* B2 NiAl [Pm-3m], under uniaxial strain of +2% in the [111] direction, other dimensions fixed: EAM (force field) (remark: without LO-TO splitting) highest zone-center phonon frequency 320 cm⁻¹
* Ag1 Cl1 Cs1 F1 [P4/mmm]: DFT (PBEsol) (remark: without LO-TO splitting) highest zone-center phonon frequency 325 cm⁻¹
* L12 ScGa3 [Pm-3m]: PET-OMAD-S (machine-learned potential) (remark: without LO-TO splitting) highest zone-center phonon frequency 246 cm⁻¹
* Al1 Ga1 N2 [P4/mmm]: SCAN (remark: without LO-TO splitting) highest zone-center phonon frequency 697 cm⁻¹
* Cu1 Hf1 N2 [P3m1]: DFT (PBE) (remark: without LO-TO splitting) highest zone-center phonon frequency 627 cm⁻¹
* O2 Se1 Sr3 [I4/mmm]: DFT (PBEsol) (remark: without LO-TO splitting) highest zone-center phonon frequency 341 cm⁻¹
* Ag1 Ga2 Li1 [Fm-3m]: DFT (r2SCAN) (remark: without LO-TO splitting) highest zone-center phonon frequency 299 cm⁻¹
* Al3 Ga1 N4 [P-43m]: DFT (PBE) (remark: without LO-TO splitting) highest zone-center phonon frequency 692 cm⁻¹
* ZB InP, under uniaxial strain of +2.4% in the [001] direction, other dimensions fixed: GFN1-xTB (tight binding) (remark: without LO-TO splitting) highest zone-center phonon frequency 320 cm⁻¹ [lab value: unstrained InP (zinc blende, F-43m): highest zone-centre phonon 305 cm⁻¹ (single crystal, 300 K, Raman scattering)]
* As1 Fe1 O4 [Cmcm]: MACE-MPA-0 (machine-learned potential) (remark: without LO-TO splitting) highest zone-center phonon frequency 813 cm⁻¹
* Ag3 Ca3 P1 Sb2 [P-6]: PET-OMat-S (machine-learned potential) (remark: without LO-TO splitting) highest zone-center phonon frequency 218 cm⁻¹
* Al1 As1 In3 P3 [P3m1]: DFT (PBEsol) (remark: without LO-TO splitting) highest zone-center phonon frequency 417 cm⁻¹